Calculations on tetragonal ScSbTe (P4/nmm, No. 129) with phonons alone in r2SCAN, at 300 K yield a 300 K mean free path of conduction electrons of 14.9 nm.
With DFT-r2SCAN, we obtain for Li2YReO6 (R3) a theoretical E_g of 2.58 eV.
With DFT-r2SCAN, we obtain for orthorhombic Ba2(CN2)F2 (Fmm2, No. 42) a density of 4.39 g/cm^3, a decomposition energy (negative if stable) of 53 meV per atom and a cohesive energy E_c of 5.57 eV per atom.
Calculations on hexagonal thallium(I) orthoborate (Tl3BO3) (P63/m, No. 176) with G₀W₀@r2SCAN (with r2SCAN's spin-orbit coupling added) yield a theoretical direct QP gap (G₀W₀+SOC) of 2.60 eV and a theoretical minimum direct gap minus fundamental gap from G0W0 with spin-orbit coupling of 0.12 eV.
Calculations on Rb2NbO3F (Cm) with DFT-PBEsol yield a theoretical smallest direct band-gap energy E_g,dir of 2.60 eV.
With r2SCAN+D4, we obtain for triclinic CuC4N3 (P-1, No. 2) a density of 2.32 g/cm^3.
Calculations on Rb2CuScBr6 (Fm-3m) with DFT-r2SCAN yield a static relative permittivity of 17.1.
Calculations on rhombohedral potassium cyanate (KOCN) (R3m, No. 160) with DFT-HSE06 yield a theoretical smallest direct band-gap energy E_g,dir of 6.05 eV.
Calculations on monoclinic lithium zinc vanadate (LiZnVO4) (P21, No. 4) with DFT-r2SCAN yield a total magnetic moment per atom of 0.00 μB per atom.
Measurements on Pt2Ga3 (P-3m1) find a volume of 15.95 Å³/atom (diffraction). With rev-vdW-DF2, we obtain for Pt2Ga3 (P-3m1) a mean atomic volume of 16.8 Å³ per atom.
With r2SCAN+rVV10, we obtain for K2LiBAs2 (Cccm) a total magnetic moment per atom of 0.00 μB per atom.
With DFT-HSE06, we obtain for CaMg4O5 (R-3m) a theoretical smallest direct band-gap energy E_g,dir of 6.14 eV, a density of 3.56 g/cm^3 and a decomposition energy (negative if stable) of 65 meV per atom.